Calculated properties

Calculations on the sodium beryllium arsenide NaBe<sub>4</sub>As<sub>3</sub> in P4/mmm, #123 with PBEsol yield a formation energy of -0.19 eV/atom.

With PBEsol, we obtain for ScBi<sub>2</sub>S<sub>4</sub>Br in C2/m, #12 (remark: doubtful: it relaxed to a cell whose proportions differ from the given one's by over 8%) a calculated smallest direct gap of 1.704 eV.

With r2SCAN, we obtain for the lutetium scandium vanadium oxide LuScV<sub>2</sub>O<sub>8</sub> in I-4m2, #119 a formation energy of -3.19 eV/atom.

With revTPSS, we obtain for MnRh<sub>2</sub>Al<sub>3</sub> intermetallic in P4/mmm, #123 a net magnetic moment of 0.39 μB/atom.

With PBEsol, we obtain for NbMoN in P31m a phonon-limited resistivity at 300 K of 64.1 μΩ cm.

Calculations on CuCNS in P6<sub>3</sub>mc, #186 with RS-DDH (remark: doubtful: the result may owe much to the strain of another method's geometry) yield a calculated band gap of 3.56 eV. As measured, it has a band gap of 3.6 eV.

With LDA, we obtain for Ru5Ni in P4/mmm a density of states within about 0.2 eV of the Fermi level of 1.259 states/eV per atom.

With r2SCAN, we obtain for Ti5W in P4/mmm a formation energy of 0.10 eV/atom.

With GW (G0W0 from r²SCAN), we obtain for NaMgSb in P4/nmm a calculated band gap of 1.97 eV.

Calculations on TlGaPBi in Cc with HSE06 yield a formation energy of -0.01 eV/atom.

Calculations on Ti8Mo2NiPt in I4/mmm with r²SCAN+rVV10 yield a volume of 15.5 Å³/atom.

With HSE06, we obtain for V<sub>3</sub>Mo<sub>3</sub>Sn<sub>2</sub> intermetallic in R32, #155 a volume of 15.4 Å³/atom.